ordered Cs0.5Rb0.5 (space group P4/mmm, tetragonal) by LDA => mean atomic volume 89.7 A^3/atom
GaAlN2 (space group R3m) by PBEsol => mean atomic volume 10.9 A^3/atom
Li2Fe3TeO8 (space group P6_3mc, hexagonal), +1.5% (0001) biaxial strain by PBE => mean atomic volume 11.1 A^3/atom
CaLi2 (space group I4/mmm, tetragonal) by PBEsol (remark: doubtful) => mean atomic volume 27.3 A^3/atom [measured: CaLi2 (Fd-3m): volume = 28.94 Å³/atom (diffraction)]
Au3InSb (space group P2/m, monoclinic), [001] axis strained uniaxially by -3% by PBEsol => mean atomic volume 21.4 A^3/atom
HfPtS4 (space group P2/m, monoclinic) by r²SCAN+D3(BJ) => mean atomic volume 20.5 A^3/atom
ordered CuInS1.5Se0.5 (space group C2, monoclinic) by r2SCAN => mean atomic volume 22.0 A^3/atom
NaInPCl (space group P-6m2, hexagonal) by PBE => mean atomic volume 30.9 A^3/atom
Fe3Co2Pd7 (space group P-4m2, tetragonal) by MACE-MPA-0 (machine-learned potential) => mean atomic volume 14.1 A^3/atom
half-Heusler yttrium palladium bismuthide, [110] axis strained uniaxially by +3% by r2SCAN => mean atomic volume 25.3 A^3/atom
Mo3Nb3Al2C4 (space group P-3m1, trigonal), [11-20] axis strained uniaxially by -0.5% by LAK => mean atomic volume 13.3 A^3/atom
ordered Ge0.25Si0.75 (space group P3m1, trigonal), -2% (10-10) biaxial strain by Tersoff (force field) => mean atomic volume 20.1 A^3/atom
ordered K0.5Li0.5O4I (space group R-3m, rhombohedral), under 2.5 GPa pressure by CHGNet 0.3.0 (machine-learned potential) => mean atomic volume 15.4 A^3/atom
In2B3P5 (space group Imm2, orthorhombic) by PBE+D3 => mean atomic volume 16.3 A^3/atom
AlBNSb (space group R3m) by SevenNet-0 (machine-learned potential) => mean atomic volume 14.1 A^3/atom
orthorhombic platinum monogermanide, [010] axis strained uniaxially by -1% by PET-OMAD-S (machine-learned potential) => mean atomic volume 16.1 A^3/atom [measured: unstrained PtGe (Pnma): volume = 16.08 Å³/atom (diffraction)]